Calculated properties

beta-quartz GeO2; PBE; cell volume per atom: 16.8 Å³/atom [observed: GeO2 (P42/mnm): volume = 9.22 Å³/atom (diffraction)]
orthorhombic PbZrO3 (space group Amm2), +1.6% biaxial strain in the (010) plane; PET-OMat-S (machine-learned potential); cell volume per atom: 15.3 Å³/atom [observed: unstrained PbZrO3 (Amm2): volume = 14.36 Å³/atom (diffraction)]
cubic RbLi2Sb (space group Fm-3m); PBE+D4; cell volume per atom: 24.9 Å³/atom
monoclinic HfV2C3 (space group C2/m); LDA; density of states N(E) averaged over approximately EF ± 0.4 eV: 0.473 states/eV per atom
orthorhombic MgMn2O4 (space group Fddd); PBE+U; formation energy from the elements: -2.35 eV atom⁻¹
tetragonal CrWFe2Ga4Ge4 (space group I-42m); r²SCAN; magnetization M: 0.48 μB/atom
cubic Cu4OS (space group P-43m), +2% uniaxial strain along [111]; PBEsol; minimum optical phonon frequency ω_min at the Γ point (imaginary modes negative): -25.81 1/cm
B20 CoSi (space group P213); WC (remark: without LO-TO splitting); highest optical phonon frequency at Γ: 441 1/cm [observed: highest zone-centre phonon = 420 cm⁻¹ (single crystal, infrared reflectivity)]
rock-salt TiC (space group Fm-3m); PBE; density of states N(E) averaged over approximately EF ± 0.2 eV: 0.150 states/eV per atom; G_VRH: 179.4 GPa; Hill-averaged Young's modulus: 434.4 GPa; C11: 512.8 GPa; C12: 118.6 GPa; C44: 168.5 GPa [observed: shear modulus = 178 GPa (ceramic, 96% dense, pulse-echo ultrasonic), Young's modulus = 450 GPa (fibre), C11 = 500 GPa, C12 = 113 GPa (NaCl structure), C44 = 175 GPa (NaCl structure)]
tetragonal InSi2VO8 (space group I-4m2); RPBE; hole eff. mass (directional harmonic avg.): 2.405 m_e
TiO2 (space group Fd-3m), +2.25% biaxial strain in the (001) plane, other dimensions held; LDA; total energy per atom referenced to zero strain: 14.20 meV/atom; avg. in-plane stress (+ = tension): 4.322 GPa
PdCo3 (space group Pm-3m); EAM (force field); G_VRH: 58.64 GPa; Hill-averaged Young's modulus: 158.2 GPa; C11: 215.0 GPa; C12: 154.1 GPa; C44: 90.76 GPa; ν_VRH: 0.349
tetragonal YAlN2 (space group I41/amd); PBE; cell parameter a: 4.738 Å; cell parameter along the c axis: 8.581 Å; mass density: 4.963 g/cm^3; mean NN distance: 2.046 Å
hexagonal Li8SnO6 (space group P63cm); PET-OMat-S (machine-learned potential); bulk modulus B0: 70 GPa
orthorhombic HfWO4 (space group Cmmm); BLYP; cell volume per atom: 12.5 Å³/atom
cubic Ru2CoNi (space group Fm-3m), at 6 GPa; PBEsol; magnetization M: 0.45 μB/atom
hexagonal InTe (space group P-6m2), +0.75% biaxial strain in the (0001) plane; PBE0; theoretical minimum direct band gap: 1.305 eV [observed: unstrained InTe (I4/mcm): band gap = 0.22 eV (polycrystal, optical absorption)]
monoclinic BaSrGa4Te8 (space group C2), +0.75% uniaxial strain along [001]; PET-OMat-S (machine-learned potential); total energy per atom referenced to zero strain: 0.173 meV/atom; σ_uniaxial (tensile > 0): 0.206 GPa
D023 HfAl3 (space group I4/mmm), +0.75% biaxial strain in the (100) plane; PBE; cell volume per atom: 17.4 Å³/atom
ScBiSe2Te, 2D form; MS2 (remark: doubtful); VBM depth below vacuum: 4.93 eV
orthorhombic IrGe (space group Pnma), -1% biaxial strain in the (001) plane; optB88-vdW; density of states N(E) averaged over approximately EF ± 0.2 eV: 0.570 states/eV per atom; total energy per atom referenced to zero strain: 2.922 meV/atom; avg. in-plane stress (+ = tension): -2.573 GPa
β-HGaO2 (space group Pmn21); HSE06@PBE; theoretical energy gap: 4.58 eV [observed: HGaO2 (α, Pnma): optical gap = 5.27 eV (direct allowed transition, sol-gel dip-coated film on quartz, UV-VIS absorption)]
Ag2CuIn3Sn2 (space group Pm); WC (remark: doubtful: it includes the strain energy of another functional's geometry); formation energy from the elements: 0.03 eV atom⁻¹
rhombohedral ScGaAl2O6 (space group R3), +3.6% biaxial strain in the (10-10) plane, other dimensions held; LDA; theoretical energy gap: 3.90 eV
tetragonal ordered Si0.5Ge2.5N4 (space group I-4), -0.75% biaxial strain in the (001) plane; PBEsol; out-of-plane strain normal to (001): 0.890 %
InGaAl2N4 (space group Pm); PET-MAD-S 1.6 (machine-learned potential); formation energy from the elements: -0.98 eV atom⁻¹
hcp Fe, +1.5% biaxial strain in the (10-10) plane; EAM (force field); cell volume per atom: 11.4 Å³/atom [observed: unstrained Fe (Im-3m): volume = 11.76 Å³/atom (298 K, diffraction)]
Ni3Sb (space group R-3m), on the lattice of Ni3Ru; PBEsol; density of states N(E) averaged over approximately EF ± 0.2 eV: 1.310 states/eV per atom; average electron speed at the Fermi level: 2.349 10⁵ m/s; spin polarization near the Fermi level: -49.94 %; largest local magnetic moment (spin contribution): 0.476 μB
alpha-CaAlF5, +4.5% shear strain between [001] and [010]; PBE+D3(BJ); total energy per atom referenced to zero strain: 4.706 meV/atom; shear stress component: 2.449 GPa
tetragonal Li3PS2Se2 (space group P-421m), Cmm2 order with 29% unlike pairs; LDA (remark: doubtful: the cells may differ in a second way, such as a distortion that only some of them made, so their differences needn't come from the stated change); cell volume per atom: 19.8 Å³/atom
monoclinic Ag2PdSn (space group Pm), -2% biaxial strain in the (001) plane; PBE; cell parameter a: 5.116 Å; b-axis lattice constant: 4.653 Å; cell parameter along the c axis: 6.059 Å; mass density: 10.15 g/cm^3; mean NN distance: 2.866 Å; shortest Pd–neighbor distance in the first coordination shell: 2.842 Å
rhombohedral CrRuCN (space group R3m), on the lattice of CrMoCN; AM05; magnetization M: 0.34 μB/atom